Mg3ZnO4 in Imm2, +1% uniaxial strain along [100]
functional: PBE
remark: without LO-TO splitting
highest phonon wavenumber at q = 0 (without LO–TO splitting): 538 cm⁻¹

rock-salt KCl in Fm-3m
functional: PBEsol
electron effective mass: 0.44 mₑ
measured: electron mass = 0.922 m_e (polaron mass, low temperature, cyclotron resonance)

delafossite copper aluminum dioxide in R-3m, No. 166
functional: PBEsol
lowest zone-center optical phonon frequency (negative if imaginary): 152.2 cm⁻¹
ε∞ (isotropic average): 5.652
mean long-wavelength refractive index: 2.377
birefringence Δn (ne − no): -0.347
measured: electronic permittivity = 3.6 (single crystal, along c, refractive index from interference fringes)

Co2AlSi2 in P-3m1
functional: PBE
DOS near EF (about ±0.2 eV): 0.304 states/eV per atom

GdGa3O6 in Cm, No. 8
functional: MACE-MPA-0 (machine-learned potential)
lowest zone-center optical phonon frequency (negative if imaginary): 53.21 cm⁻¹

BiSn in Fm-3m, +2% uniaxial strain along [110], other dimensions held
functional: PBE
⟨dNN⟩: 3.185 Å
d_min(Sn–first shell): 3.185 Å
distance from Sn to its farthest first-shell neighbor: 3.217 Å

W5Ge3 in P63/mcm, No. 193, (10-10) biaxial strain, ε = -0.5%
functional: PBEsol
c-axis length: 5.118 Å
mass density: 15.71 g/cm³
⟨dNN⟩: 2.544 Å
d_min(W–first shell): 2.536 Å
distance from W to its farthest first-shell neighbor: 3.217 Å
strain perpendicular to the (10-10) plane: 0.488 %

ZrMoN2 in P-6m2, No. 187
functional: revPBE
DOS near EF (about ±0.2 eV): 0.430 states/eV per atom
mean magnitude of the group velocity on the Fermi surface: 4.445 10⁵ m/s